[GGA-PBEsol] TaTiCo4Al2 (P4/mmm): net spin moment = 0.36 μ_B/atom
[WC] Sc2Mn3Fe (P63/mmc): net spin moment = 0.23 μ_B/atom
[PBEsol+SOC] cubic perovskite CaVO3: net spin moment = 0.06 μ_B/atom
[r2SCAN meta-GGA] Ge1 Mn3 (Pm-3n, #223), on the lattice of Mo3Ge: net spin moment = 2.80 μ_B/atom [lab value: unstrained Ge1 Mn3 (D0_22, I4/mmm): saturation moment per atom = 0.23 μB (298 K, composition Mn3.4Ge)]
[HSE06 hybrid DFT] Ag1 Cl4 Co1 Tl1 (I-4, #82), spins 120° spiral: net spin moment = 0.00 μ_B/atom
[GGA-PBEsol] Hf2Ti2Cr3N7 (R3m), at 12 GPa: net spin moment = 0.42 μ_B/atom
[GGA-PBEsol] Ge2 Nb1 Ni1 (P4/nmm, #129), spins ferromagnetic: net spin moment = 0.08 μ_B/atom
[EV93] Fe3 Ni2 Pd2 Pt1 (Amm2, #38), +1% biaxial strain in the (010) plane: net spin moment = 1.38 μ_B/atom
[OFR2] F1 Mn1 O1 (P4_12_12, #92) (remark: not the ground state): net spin moment = 1.33 μ_B/atom
[r2SCAN meta-GGA] Co2 Ge1 Ir1 Si2 (Amm2, #38): net spin moment = 0.43 μ_B/atom
[HSE06 hybrid DFT] Ni3 O8 Sb1 Zn2 (R-3m, #166) (remark: not the ground state): net spin moment = 0.36 μ_B/atom
[r2SCAN meta-GGA] Al4 Co5 (I4/mmm, #139), -4.5% biaxial strain in the (001) plane: net spin moment = 0.48 μ_B/atom
[r2SCAN meta-GGA] IrNiFe2Ag3 (Cm): net spin moment = 1.09 μ_B/atom
[HISS] FeSnPb (Ima2), spins alternating (100) planes: net spin moment = 0.00 μ_B/atom
[GGA-PBEsol] Ba2 Fe3 O5 (Immm, #71): net spin moment = 1.07 μ_B/atom
[HSE06 hybrid DFT] GdBi2O4Cl (P4/mmm), -1% biaxial strain in the (001) plane: net spin moment = 0.88 μ_B/atom
[r2SCAN meta-GGA] Al5 Co2 Ir1 Ni1 Ru1 (Amm2, #38): net spin moment = 0.08 μ_B/atom
[r2SCAN+rVV10] cubic strontium ferrate(IV), +2% biaxial strain in the (111) plane: net spin moment = 0.79 μ_B/atom [lab value: unstrained SrFeO3 (Pm-3m): saturation moment per atom = 0.7 μB (in a saturating field, 4 K, pulsed-field magnetization along [111])]
[vdW-DF2] WMnAs (P4/nmm) (remark: not the ground state): net spin moment = 0.83 μ_B/atom
[mBEEF] Fe1 Pt1 Si1 (P6_3/mmc, #194), on the lattice of FeNiSi: net spin moment = 0.72 μ_B/atom
[r2SCAN meta-GGA] Co3 Ni2 (P4/mmm, #123), +1.5% biaxial strain in the (110) plane: net spin moment = 1.38 μ_B/atom [lab value: unstrained Co0.6Ni0.4 (alloy, Fm-3m): saturation moment per atom = 1.33 μB]
[MS-PBEl] C1 Mn2 Si2 Y2 (C2/m, #12), spins ferromagnetic: net spin moment = 0.31 μ_B/atom
[vdW-DF2] Y2TiFe3Ge4 (C222), on the lattice of Y2MnFe3Ge4: net spin moment = 0.26 μ_B/atom
[HISS] Fe1 Ni1 Pd1 (P-6m2, #187): net spin moment = 1.46 μ_B/atom